DFT results

formula & space group & case & functional & remark & ΔHf [eV per atom] & lab value \\
\hline
CrSi2-type vanadium digermanide & - & - & DFT (PBEsol) & - & -0.26 & - \\
ordered Ta₀.₂Nb₀.₈N & R3̄m, no. 166 & - & DFT (PBE) & doubtful: it includes the strain energy of another functional's geometry & -0.97 & - \\
Ba₂ZrPbO₆ & P4/mmm, no. 123 & - & r2SCAN meta-GGA & - & -2.75 & - \\
D022 TaPd₃ & I4/mmm, no. 139 & - & PET-OMat-S (machine-learned potential) & - & -0.48 & formation enthalpy -144.4 kJ/mol, or -0.3742 eV/atom (direct synthesis calorimetry at 1473 K) \\
InBGe & P6₃/mmc, no. 194 & - & PET-OMAD-S (machine-learned potential) & - & 0.42 & - \\
MgZnSSe & P3m1, no. 156 & - & MACE-MPA-0 (machine-learned potential) & - & -1.06 & - \\
HfZrGe₂O₈ & Pmmm, no. 47 & - & MACE-MPA-0 (machine-learned potential) & - & -2.58 & - \\
LiFeNbO₄ & Imma, no. 74 & - & revPBE & - & -2.00 & - \\
Pb3CdSnS5 & I4mm & - & r2SCAN meta-GGA & doubtful: it includes the strain energy of another functional's geometry & -0.61 & - \\
GaAlNP & R3m, no. 160 & - & DFT (PBEsol) & doubtful: it includes the strain energy of another functional's geometry & -0.31 & - \\
K₃FeNi₂F₉ & P6₃/mmc, no. 194 & - & PBE+U & - & -2.71 & - \\
In₄O₄SeTe & C2/m, no. 12 & - & MACE-MPA-0 (machine-learned potential) & - & -1.19 & - \\
barium germanate & Amm2, no. 38 & - & AM05 & - & -2.08 & - \\
MgZnO2 & R-3m & R-3m order with 38% unlike pairs & MACE-MPA-0+D3(BJ) (machine-learned potential) & - & -2.23 & - \\
Ti₂Nb₃CN₄ & Immm, no. 71 & - & DFT (PBEsol) & - & -1.35 & - \\
CuAuRe₂O₈ & I4̄, no. 82 & - & r2SCAN meta-GGA & - & -1.21 & - \\
ordered Sn₀.₅Ge₀.₅O₂ & Imm2, no. 44 & - & MACE-MPA-0 (machine-learned potential) & - & -1.76 & - \\
AuTeI & P21/c & - & r2SCAN+D4 & doubtful: it includes the strain energy of another functional's geometry & -0.25 & - \\
ordered Na₀.₅Li₀.₅Te & P6₃/mmc, no. 194 & - & DFT-LDA & - & -0.70 & - \\
SnIn & Imma, no. 74 & - & DFT (PBE) & doubtful: it includes the strain energy of another functional's geometry & 0.05 & - \\
CsMgF3 & Pm-3m & - & DFT (PBEsol) & - & -3.20 & - \\
beta-mercuric sulfide & - & - & DFT-LDA & - & -0.36 & formation enthalpy -46.7 kJ/mol, or -0.242 eV/atom (298.15 K, critically selected value) \\
Mg2Co3Ni3C2 & Pmmm & - & PET-OMat-S (machine-learned potential) & - & -0.13 & - \\
Cd₂AsCl & P3m1, no. 156 & - & DFT (PBEsol) & - & -0.33 & - \\